First-principles data

Task: estimate the PET-OMat-S (machine-learned potential) result for SnSi$_2$Ge$_3$ (I$\bar{4}$m2, #119) (remark: without LO-TO splitting).
Answer: maximum zone-center phonon frequency (no LO-TO splitting) 370 cm^-1

Q: What does HSEsol give for a two-dimensional (2D) nanosheet of CdI2-type tin diselenide (thickness 1 layer)?
A: The ionisation energy is 6.55 eV.

Q: What does DFT (PBE) give for a neutral O vacancy in cubic perovskite BaMoO3 (Pm-3m) (40-atom cell, from the pure elements) (remark: doubtful)?
A: The E$_{form}$ is 5.63 eV.

Task: estimate the PBE+D3(BJ) result for Bi on the Ge site (BiGe) in β-germanium nitride (site fraction 1/12) (remark: doubtful).
Answer: total spin magnetic moment of the cell 0.500 Bohr magnetons and maximum atom-resolved spin moment 0.121 Bohr magnetons

Q: What does DFT (PBEsol) give for C54-titanium disilicide?
A: The lattice parameter along the a axis is 4.760 Å, the b-axis lattice constant is 8.176 Å and the unit-cell parameter c is 8.503 Å.
Experiment gives it a = 4.8, b = 8.268, c = 8.552 Å (diffraction, on the paper's own axes).

Q: What does DFT (r2SCAN) give for bismuth ferrite (R3c, #161) (remark: not the ground state)?
A: The D(E) averaged from about 0.4 eV below to about 0.4 eV above E$_F$ is 0.263 states/eV per atom, the spin polarisation in the vicinity of the Fermi level is -26.22 % and the maximum atom-resolved spin moment is 4.011 Bohr magnetons.
Experiment gives it an ordered moment of 3.7 μB (perovskite, for Fe, neutron diffraction).

Q: What does PBE+D3(BJ) give for a neutral S-on-Ga antisite in InGaS2 (P-3m1) (under +0.75% of biaxial strain in the (0001) plane, 32-atom cell)?
A: The mean outward relaxation of the nearest neighbours around the defect is 0.136 Å and the maximum atomic displacement in the host lattice is 0.652 Å.

Task: estimate the optB86b-vdW result for a (110) slab of LiIn intermetallic (Pm$\bar{3}$m, #221) (t$_{film}$ = 4.7 Å).
Answer: D(E) averaged from about 0.2 eV below to about 0.2 eV above E$_F$ 0.328 states/eV per atom

Task: estimate the DFT (LDA) result for P on the S site (PS) in β-gallium(II) sulfide (site fraction 1/16) (remark: doubtful: the moment doesn't fit the electron count, so bands are partly filled on this k-mesh).
Answer: theoretical maximum gap around the Fermi energy 1.007 eV and theoretical electronic gap between occupied and empty levels 0.000 eV
When undoped GaS (beta polytype, hexagonal, P63/mmc) is measured, the band gap is 2.59 eV (77 K).

Q: What does DFT (PBEsol) give for a (110) slab of MoGeSi (I4mm, #107) (t$_{film}$ = 11.5 Å)?
A: The electron work function is 4.27 eV.

Task: estimate the DFT (PBEsol) result for a (111) slab of indium (Im$\bar{3}$m, #229) (t$_{film}$ = 6.6 Å) (remark: doubtful: it includes the strain energy of another functional's geometry).
Answer: surface energy per unit area 0.47 J m⁻²
Experimentally, In (phase not stated) has a mean surface energy of 0.674 J/m² (high temperature, printed temperature unit doubtful).

Q: What does DFT (PBEsol) give for a (001) slab of marcasite iron ditelluride (t$_{film}$ = 3.8 Å)?
A: The surface energy per unit area is 0.95 J m⁻².